DFT results

orthorhombic BeCd2HgTe4 (Pmm2) was studied in LDA (remark: doubtful; without LO-TO splitting), where its top optical phonon equals 460 cm-1.
Within GGA-PBE, tetragonal NaAgSe (P4/nmm) (biaxially strained by -0.75% in the (001) plane) (remark: doubtful: the pseudopotential, basis or grid may have caused an error; without LO-TO splitting) is found to have a top optical phonon of 160 cm-1.
tetragonal LiBr (lithium bromide) (I4/mmm) was studied in rev-vdW-DF2 (remark: without LO-TO splitting), where its top optical phonon equals 257 cm-1. Measurements on LiBr (Fm-3m) find a highest zone-centre phonon of 170 cm⁻¹ (film, far-infrared transmission).
tetragonal ScPO4 (scandium phosphate) (I-4) was studied in GGA-PBEsol (remark: without LO-TO splitting), where its top optical phonon equals 1074 cm-1.
beta-quartz silica (biaxially strained by +0.8% in the (0001) plane) was studied in Vashishta (force field) (remark: without LO-TO splitting), where its top optical phonon equals 582 cm-1. Measurements on unstrained SiO2 (rutile (stishovite), P42/mnm) find a highest zone-centre phonon of 967 cm⁻¹ (Raman scattering).
hexagonal TlGaSSe (P-6m2) was studied in LDA (remark: without LO-TO splitting), where its top optical phonon equals 317 cm-1.
tetragonal GaAlP2 (P-4m2) (biaxially strained by -0.5% in the (001) plane) was studied in GGA-PBE (remark: without LO-TO splitting), where its top optical phonon equals 426 cm-1.
rhombohedral Ni3Cu3Sn2 (R-3m) was studied in GGA-PBE (remark: without LO-TO splitting), where its top optical phonon equals 218 cm-1.
Within PET-OMat-S+D3(BJ) (machine-learned potential), hexagonal Ga2SeS (P-6m2) (biaxially strained by -1% in the (0001) plane) (remark: without LO-TO splitting) is found to have a top optical phonon of 345 cm-1. Experimentally, unstrained GaSe0.5S0.5 (alloy, layered hexagonal, P63/mmc) has a highest zone-centre phonon of 340 cm⁻¹ (Raman spectroscopy).
Within LDA, AlAg (R-3m) (remark: without LO-TO splitting) is found to have a top optical phonon of 282 cm-1.
Within GFN1-xTB (tight binding), Al4Ga4P5As3 (Cm) (remark: without LO-TO splitting) is found to have a top optical phonon of 385 cm-1.
Within MACE-MPA-0 (machine-learned potential), tetragonal Cs2AgSbI6 (cesium silver antimony iodide) (P4/mmm) (remark: without LO-TO splitting) is found to have a top optical phonon of 119 cm-1.